Simulation summary

formula & symmetry & system & method & remark & result & experiment \\
\hline
GeSi3O8 & Pmmm & uniaxial strain ε = -0.5% along [001] & PBE & - & volume 8.5 Å³/atom & - \\
Al2InSc2N5 & R-3m & uniaxial strain ε = +1% along [0001] & PBEsol & - & volume 10.4 Å³/atom & - \\
SbTaS4 & Cm & - & LDA & - & volume 20.6 Å³/atom & - \\
CO2 & C2 & (001) biaxial strain, ε∥ = -4.5%, ε⊥ = 0 & PBEsol & - & mean in-plane stress, positive in tension -17.50 GPa & - \\
Ti2SiGe & P-6m2 & - & PBEsol & - & volume 16.9 Å³/atom & - \\
Al2TaNbO8 & Pnc2 & - & PBEsol & - & volume 10.0 Å³/atom & - \\
Si2CSn & Pmm2 & - & PBEsol & - & longest distance from Sn to its first shell of neighbours 2.236 Å & - \\
AlGa2YN4 & Cm & - & PBE & - & electron effective mass 0.20 m_e & - \\
Na2ZnGeO4 & C2221 & - & PBE+D3 & - & volume 13.7 Å³/atom & Na2ZnGeO4 (Pc): volume 13.26 Å³/atom (diffraction) \\
AgCu5Sn2 & Pm & +1% biaxial strain in the (001) plane, other dimensions held & LDA & - & mean distance to the nearest neighbour 2.606 Å; shortest distance from Sn to its first shell of neighbours 2.672 Å; longest distance from Sn to its first shell of neighbours 2.958 Å & - \\
AlGaNP & Pmm2 & uniaxial strain ε = -1.5% along [100] & PBE & doubtful & density of states within about 0.2 eV of the Fermi level 0.057 states/eV per atom & - \\
PbSb2O6-type SrSb2O6 & P-31m & -2.4% biaxial strain in the (0001) plane & PBE & without LO-TO splitting & highest zone-center phonon 651 cm-1 & - \\
Ag & - & - & PBEsol & - & density of states within about 0.2 eV of the Fermi level 0.263 states/eV per atom; mean Fermi velocity 14.16 10⁵ m/s; shear modulus (Hill average) 35.14 GPa; Young's modulus (Hill average) 96.01 GPa; elastic constant C11 144.3 GPa; elastic constant C12 106.9 GPa & shear modulus 28 GPa (fcc), Young's modulus 76 GPa (fcc, annealed), C11 124 GPa (single crystal, 300 K), C12 90.7 GPa (fcc, single crystal, 298 K) \\
InDyLi2 & Fm-3m & - & PBE & - & magnetic moment 1.20 μB/atom & - \\
Al5In2PAs6 & Cm & - & PET-OMAD-S+D3(BJ) (machine-learned potential) & - & bulk modulus 70 GPa & - \\
Sn2Au2Ag3Pd & Pm & (010)-plane biaxial strain: +1% & PBE & - & volume 19.0 Å³/atom & - \\